We ran DFT-PBEsol on BaMn2Bi2O [P4/mmm] and found that its E<sub>form</sub> is -0.62 eV/atom.
We ran rVV10 on CoFI [P2<sub>1</sub>/m, monoclinic] and found that its E<sub>form</sub> is -1.04 eV/atom.
We ran DFT-PBEsol on Al<sub>3</sub>CdN [Pm-3m, cubic] and found that its E<sub>form</sub> is 0.07 eV/atom.
We ran DFT-r2SCAN on Al<sub>2</sub>PtRh [I4/mmm, tetragonal] and found that its E<sub>form</sub> is -1.08 eV/atom.
We ran PET-OMat-S (machine-learned potential) on SnHfS<sub>2</sub> [R-3m, rhombohedral] and found that its E<sub>form</sub> is -1.13 eV/atom.
When BiCa<sub>2</sub>LiO [P4/mmm, tetragonal] is calculated with MACE-MPA-0 (machine-learned potential), the E<sub>form</sub> is -1.66 eV/atom.
We ran DFT-HSE06 on HgCdSe<sub>2</sub> [Cm, monoclinic] and found that its E<sub>form</sub> is -0.53 eV/atom.
We ran TM on Y2Ag2Ga [Cmmm] (remark: doubtful: it includes the strain energy of another functional's geometry) and found that its E<sub>form</sub> is -0.36 eV/atom.
We ran DFT (LDA) on AlSr<sub>2</sub>O<sub>3</sub>H [I4mm, tetragonal] (remark: doubtful: it includes the strain energy of another functional's geometry) and found that its E<sub>form</sub> is -2.80 eV/atom.
When HfZrMoZn [P4mm] is calculated with SCAN, the E<sub>form</sub> is -0.23 eV/atom.
When SbScF<sub>6</sub> [R-3, rhombohedral] is calculated with WC, the E<sub>form</sub> is -3.14 eV/atom.
When Pd<sub>6</sub>MoMg [P4/mmm, tetragonal] is calculated with DFT-PBEsol, the E<sub>form</sub> is -0.32 eV/atom.
We ran HSE06+D3(BJ) on Tl<sub>3</sub>KSr<sub>2</sub>O<sub>4</sub> [Cm, monoclinic] and found that its E<sub>form</sub> is -1.64 eV/atom.
We ran DFT-r2SCAN on LiMg [P-6m2] and found that its E<sub>form</sub> is -0.02 eV/atom.
When Au3In [Pmm2] is calculated with DFT-r2SCAN, the E<sub>form</sub> is -0.11 eV/atom.
We ran PET-OMat-S (machine-learned potential) on CaBa<sub>2</sub>Cl<sub>6</sub> [P-62m, hexagonal] and found that its E<sub>form</sub> is -2.64 eV/atom.
When NbTeSe<sub>4</sub> [C2/c, monoclinic] is calculated with r²SCAN+D3(BJ), the E<sub>form</sub> is -0.41 eV/atom.
When Ge<sub>3</sub>PbC<sub>4</sub> [P-6m2, hexagonal] is calculated with rev-vdW-DF2, the E<sub>form</sub> is 1.35 eV/atom.
When Cd<sub>3</sub>SnSeTe<sub>3</sub> [R3m, rhombohedral] is calculated with DFT-r2SCAN (remark: doubtful: it includes the strain energy of another functional's geometry), the E<sub>form</sub> is -0.41 eV/atom.
When W<sub>5</sub>MoNb<sub>4</sub>Ta<sub>2</sub> [Cm, monoclinic] is calculated with TM (remark: doubtful: it includes the strain energy of another functional's geometry), the E<sub>form</sub> is -0.06 eV/atom.
We ran DFT-PBEsol on NbNi [P4/mmm] and found that its E<sub>form</sub> is -0.16 eV/atom. When Nb6.5Ni6.5 (alloy, R-3m) is measured, the formation enthalpy is -293.8 kJ/mol, or -0.2342 eV/atom (calorimetry).
We ran PET-MAD-S 1.6+D3(BJ) (machine-learned potential) on MgCs<sub>2</sub>BrClI<sub>2</sub> [Immm, orthorhombic] and found that its E<sub>form</sub> is -2.03 eV/atom.
When RhBa<sub>2</sub> [P6<sub>3</sub>mc, hexagonal] is calculated with DFT-HSE06, the E<sub>form</sub> is -0.25 eV/atom.
When Al<sub>2</sub>Cu<sub>2</sub>Ag<sub>2</sub>ZrHf [P-4m2, tetragonal] is calculated with r²SCAN+SOC, the E<sub>form</sub> is -0.21 eV/atom.
We ran SCAN+rVV10 on In<sub>2</sub>S<sub>2</sub>BrI [Cm, monoclinic] and found that its E<sub>form</sub> is -0.84 eV/atom.
We ran LAK on AlLaF<sub>6</sub> [Fm-3m, cubic] and found that its E<sub>form</sub> is -4.20 eV/atom.
When TaW5 [Cmmm] is calculated with DFT-HSE06 (remark: doubtful: it includes the strain energy of another functional's geometry), the E<sub>form</sub> is -0.08 eV/atom.
When Au<sub>2</sub>Pt<sub>4</sub>Cd<sub>3</sub>Mg<sub>3</sub> [I4/mmm, tetragonal] is calculated with MS0, the E<sub>form</sub> is -0.55 eV/atom.
When ScAlO3 [P21/m] is calculated with DFT-PBEsol, the E<sub>form</sub> is -3.37 eV/atom.
When GaInTe<sub>2</sub> [P3m1, trigonal] is calculated with HSE06+D3(BJ), the E<sub>form</sub> is -0.36 eV/atom.
When PtPd<sub>5</sub>Ge<sub>3</sub> [Amm2, orthorhombic] is calculated with DFT (LDA), the E<sub>form</sub> is -0.56 eV/atom.
When YSbO<sub>3</sub> [R3m, rhombohedral] is calculated with DFT-HSE06, the E<sub>form</sub> is -2.53 eV/atom.